{"compound": "Ni3In2Sn3", "space_group": "R-3m, rhombohedral", "method": "HISS", "theoretical band gap [eV]": 0.00}
{"compound": "TcAgF6", "space_group": "R-3, rhombohedral", "method": "DFT-r2SCAN", "theoretical band gap [eV]": 0.00}
{"compound": "InS", "space_group": "P4_12_12, tetragonal", "method": "DD-RSH-CAM", "theoretical band gap [eV]": 3.23, "observed": "InS (orthorhombic, Pnnm): band gap = 2.11 eV (single crystal, 10 K, optical absorption)"}
{"compound": "C14H16N2S6", "space_group": "P-1, triclinic", "system": "at 4 gigapascals", "method": "HSE06+D3(BJ)", "theoretical band gap [eV]": 1.50}
{"compound": "U4B3C5", "space_group": "Pmm2, orthorhombic", "system": "+3.6% [100] uniaxial strain", "method": "DFT-r2SCAN", "theoretical band gap [eV]": 0.00}
{"compound": "Ga3B4N4P3", "space_group": "R3m, rhombohedral", "system": "at 1.5 gigapascals", "method": "r2SCAN+rVV10", "theoretical band gap [eV]": 0.00}
{"compound": "KTe", "space_group": "Pbam, orthorhombic", "system": "constrained to the RbTe lattice", "method": "PBEsol+D3(BJ)", "theoretical band gap [eV]": 0.63}
{"compound": "Al3B2Sb5", "space_group": "I-4m2, tetragonal", "system": "(001) in-plane biaxial strain of -3%", "method": "MGGAC", "theoretical band gap [eV]": 0.73}